Computed values

rhombohedral MnZn₄Sn [R3m], on the lattice of MnCu4Sn / PBEsol+DMFT / calculated bandgap energy 0.0 eV
triclinic Cu₄Hg₂SiGeS₄Se₄ [P1] / DFT-PBEsol / atomic volume 21 Å³ per atom
15R-silicon carbide, +1.6% uniaxial strain along [1-100] / GFN1-xTB (tight binding) / atomic volume 11 Å³ per atom [observed: unstrained SiC (P3m1): volume = 10.34 Å³/atom (diffraction)]
CuSn3O4 [P4mm], -2% biaxial strain in the (001) plane / r²SCAN+rVV10 / a-axis length 3.722 Å / unit-cell edge length c 18.29 Å / crystal density 6.342 g/cm3 / average distance from each atom to its closest neighbor 2.089 Å / shortest center-to-vertex distance in the Cu coordination polyhedron 1.902 Å / distance from Cu to its farthest first-shell neighbor 1.915 Å
rhombohedral ZnAl₄As₄S [R3m] / DFT-r2SCAN / incompressibility 75 GPa
orthorhombic SrPb₂Se₃ [Immm] / revTPSS / heat of formation -1.1 eV/atom
orthorhombic Mn₇Ni [Pmmm], +1.5% biaxial strain in the (001) plane / SevenNet-0 (machine-learned potential) / atomic volume 11 Å³ per atom
tetragonal Mo₂Co [I4/mcm] / SevenNet-0 (machine-learned potential) / atomic volume 14 Å³ per atom
tetragonal Ta₂Ni₃ [P4/nmm], -1% biaxial strain in the (001) plane / OFR2 / N(E) within ~0.2 eV of E_F 0.474 states/eV per atom
orthorhombic Mn₂FeAl₅ [Amm2] / DFT-r2SCAN / net magnetization 0.9 μ_B/atom
tetragonal TiNi₂Ga [P4/mmm] / DFT-r2SCAN / N(E) within ~0.2 eV of E_F 0.738 states/eV per atom / avg. Fermi velocity v_F 2.904 10⁵ m/s
rhombohedral Ba₃SiS₄O [R3m] / PET-OMAD-S (machine-learned potential) / atomic volume 27 Å³ per atom
monoclinic Fe₇Ni [P2/m] / MACE-MPA-0 (machine-learned potential) / heat of formation 0.0 eV/atom
LiAgSr2Te2F2 [P-4m2] / LMBJ / hole effective mass (harmonic mean over directions) 0.665 m_e
tetragonal magnesium zirconate [P4mm], on the lattice of MgTiO3 / vdW-DF2 (remark: doubtful) / hole effective mass (harmonic mean over directions) 1.553 m_e
trigonal VCo₄Si₅ [P3m1] / DFT-r2SCAN / N(E) within ~0.2 eV of E_F 0.498 states/eV per atom
B2 RhAl [Pm-3m], -2% biaxial strain in the (110) plane / DFT (LDA) / N(E) within ~0.2 eV of E_F 0.310 states/eV per atom / avg. Fermi velocity v_F 5.195 10⁵ m/s
CH3N3O2Se [P-1], on the lattice of CH3N3O2S / SG4 / calculated bandgap energy 3.4 eV
YCuSnS3 [P21/m] / DFT-HSE06 / heat of formation -1.2 eV/atom
wurtzite beryllium oxide [P6₃mc], -1.2% uniaxial strain along [1-100] / HSE12s / calculated smallest valence-to-conduction band gap at the same k-point 10.12 eV [observed: unstrained BeO (wurtzite, P63mc): band gap = 10.6 eV]
trigonal Na₂LiMnH₆ [P-3m1] / MACE-MPA-0 (machine-learned potential) / C11 61.33 GPa / C12 20.20 GPa / C13 -5.49 GPa / C33 72.10 GPa / C44 -1.57 GPa
alpha-MoB2 [P6/mmm], +1% uniaxial strain along [1-100], other dimensions held / DFT-r2SCAN / average distance from each atom to its closest neighbor 1.968 Å / shortest center-to-vertex distance in the B coordination polyhedron 1.747 Å / distance from B to its farthest first-shell neighbor 1.757 Å
hexagonal sodium aluminate [P6₃/mmc], on the lattice of AgAlO2 / DFT-r2SCAN / calculated bandgap energy 2.2 eV
epsilon-tellurium tetraiodide, +2.25% uniaxial strain along [001] / rev-vdW-DF2 / hole effective mass (harmonic mean over directions) 1.401 m_e / E(ε) − E(0) 0.983 meV/atom / σ_uniaxial (tensile > 0) 0.352 GPa
YNi2C2 [Fddd] / BEEF-vdW / heat of formation 0.0 eV/atom
Ta4Ir5Bi5 [I-4] / mBJ (remark: doubtful) / average electron effective mass 0.44 m_e
C22H4F8O2 [P-1] / r²SCAN+D3(BJ) / calculated bandgap energy 1.9 eV
TiSe2 [P63mc], +1.6% biaxial strain in the (0001) plane, other dimensions held / N12 (remark: doubtful: the average over energy may be far from the value at the Fermi level itself, and can even change the other way) / N(E) within ~0.2 eV of E_F 0.363 states/eV per atom
tetragonal HfRuRhIn [P4₂/mmc] / DFT-r2SCAN / energy difference ΔE with respect to the F-43m ordered configuration -3.362 meV/atom
tetragonal CrAl₃ [I4/mmm] / DFT-HSE06 / N(E) within ~0.4 eV of E_F 0.221 states/eV per atom / Hill shear modulus 79.92 GPa / Young's modulus (Voigt–Reuss–Hill average) 184.8 GPa / largest on-site spin moment 3.461 μ_B / ν_H 0.157 / longitudinal wave velocity of the polycrystalline aggregate 7.367 km/s
CoAg7 [I4/mmm] / DFT-r2SCAN / heat of formation 0.1 eV/atom
La2Ni3 [Cmce], +1% uniaxial strain along [001] / DFT-PBEsol / N(E) within ~0.2 eV of E_F 0.844 states/eV per atom / E(ε) − E(0) 0.209 meV/atom / σ_uniaxial (tensile > 0) 0.405 GPa